Computed values

## MoNbN2 (space group No. 123)
GGA-PBEsol results
near-Fermi-level density of states (DOS, window half-width ≈ 0.2 eV): 0.605 states/eV per atom
total-energy difference E − E_P-6m2: 86.92 meV per atom

## cubic perovskite SrRuO3
r2SCAN meta-GGA results
near-Fermi-level density of states (DOS, window half-width ≈ 0.2 eV): 0.238 states/eV per atom
electron spin polarization in an energy window around EF: -60.88 %
maximum site-projected spin moment: 1.603 μ_B
lab value: SrRuO3 (Pnma): ordered moment = 1.4 μB (for Ru, neutron powder diffraction)

## Ni3Sn2Bi2 (space group No. 12), (010) in-plane biaxial strain of -3%, no out-of-plane cell relaxation
GGA-PBEsol results
near-Fermi-level density of states (DOS, window half-width ≈ 0.2 eV): 0.403 states/eV per atom
strain energy Es: 24.86 meV per atom
half-trace of the in-plane stress tensor (compression negative): -7.702 GPa

## ordered Ta0.5Nb0.5N (space group No. 51)
r2SCAN+SOC results
near-Fermi-level density of states (DOS, window half-width ≈ 0.2 eV): 0.161 states/eV per atom

## RuNiBi2 (space group P-3m1)
GGA-PBE results
near-Fermi-level density of states (DOS, window half-width ≈ 0.2 eV): 0.711 states/eV per atom

## PtCoSi2 (space group No. 26), [100] axis strained by +2.4%, remaining dimensions unchanged
r2SCAN meta-GGA results
near-Fermi-level density of states (DOS, window half-width ≈ 0.2 eV): 0.173 states/eV per atom

## W3Al (space group No. 223)
GGA-PBE results
near-Fermi-level density of states (DOS, window half-width ≈ 0.2 eV): 0.408 states/eV per atom

## ordered Si1.5Ge0.5C (space group No. 156)
DFT-LDA results
near-Fermi-level density of states (DOS, window half-width ≈ 0.2 eV): 0.251 states/eV per atom

## ZrTaSi4 (space group No. 22)
GGA-PBE results
near-Fermi-level density of states (DOS, window half-width ≈ 0.2 eV): 0.218 states/eV per atom

## RuVO4 (space group No. 65), biaxially strained by +1% in the (001) plane
GGA-PBEsol results
near-Fermi-level density of states (DOS, window half-width ≈ 0.2 eV): 0.549 states/eV per atom
strain energy Es: 2.680 meV per atom
half-trace of the in-plane stress tensor (compression negative): 4.705 GPa

## Sr2MnFeO6 (space group No. 123), biaxially strained by +1.5% in the (001) plane
r2SCAN+rVV10 results
remark: doubtful
near-Fermi-level density of states (DOS, window half-width ≈ 0.2 eV): 0.100 states/eV per atom
electron spin polarization in an energy window around EF: 57.53 %

## ScRuGe (space group No. 189), biaxially strained by -2.4% in the (0001) plane
LAK results
remark: doubtful
near-Fermi-level density of states (DOS, window half-width ≈ 0.2 eV): 0.283 states/eV per atom
strain energy Es: 17.02 meV per atom

## Pb2ZrNbO6 (space group No. 123), under 5 GPa pressure
r2SCAN meta-GGA results
near-Fermi-level density of states (DOS, window half-width ≈ 0.2 eV): 0.348 states/eV per atom

## V2GeSn (space group P3m1)
DFT-LDA results
remark: doubtful
near-Fermi-level density of states (DOS, window half-width ≈ 0.2 eV): 0.790 states/eV per atom

## FeSb2 (space group No. 58)
GGA-PBE results
remark: doubtful
near-Fermi-level density of states (DOS, window half-width ≈ 0.2 eV): 0.372 states/eV per atom

## TiV2RuO6 (space group R3), +1% biaxial strain in the (0001) plane, other dimensions held
GGA-PBEsol results
near-Fermi-level density of states (DOS, window half-width ≈ 0.2 eV): 0.485 states/eV per atom
electron spin polarization in an energy window around EF: 81.95 %
maximum site-projected spin moment: 1.675 μ_B
strain energy Es: 2.613 meV per atom
half-trace of the in-plane stress tensor (compression negative): 4.621 GPa

## Li2AuGe (space group No. 216), [001] axis strained by +1.6%, remaining dimensions unchanged
RPBE results
near-Fermi-level density of states (DOS, window half-width ≈ 0.2 eV): 0.259 states/eV per atom
⟨vF⟩: 9.638 10⁵ m/s

## Hf4RuN5 (space group No. 139)
LAK results
near-Fermi-level density of states (DOS, window half-width ≈ 0.2 eV): 0.220 states/eV per atom

## WSnTe4 (space group No. 156)
r2SCAN meta-GGA results
near-Fermi-level density of states (DOS, window half-width ≈ 0.2 eV): 0.642 states/eV per atom

## Au2Sb (space group No. 129), fixed Zn2Sb cell
GGA-PBEsol results
near-Fermi-level density of states (DOS, window half-width ≈ 0.2 eV): 0.393 states/eV per atom

## Cs-I
GGA-PBE results
near-Fermi-level density of states (DOS, window half-width ≈ 0.2 eV): 1.280 states/eV per atom
⟨vF⟩: 5.454 10⁵ m/s
shear modulus (VRH average): 0.62 GPa
E_Hill: 1.68 GPa
elastic tensor component C11: 2.19 GPa
elastic tensor component C12: 1.85 GPa
lab value: shear modulus = 0.647 GPa (A2 (bcc)), Young's modulus = 1.7 GPa (bcc, 300 K, annealed), C11 = 2.47 GPa (bcc, single crystal, 78 K), C12 = 2.06 GPa (cubic, single crystal, 78 K)

## LiMgPt4 (space group No. 174), biaxially strained by +2.4% in the (0001) plane
GGA-PBE results
near-Fermi-level density of states (DOS, window half-width ≈ 0.2 eV): 0.530 states/eV per atom
strain energy Es: 16.54 meV per atom
half-trace of the in-plane stress tensor (compression negative): 6.533 GPa

## MnCrF4 (space group No. 65)
RPBE results
near-Fermi-level density of states (DOS, window half-width ≈ 0.2 eV): 0.322 states/eV per atom
electron spin polarization in an energy window around EF: -100 %
maximum site-projected spin moment: 4.091 μ_B

## AuCuSn8 (space group No. 21), [100], [001] shear strain component = +1.5%
SCAN results
remark: doubtful
near-Fermi-level density of states (DOS, window half-width ≈ 0.2 eV): 0.421 states/eV per atom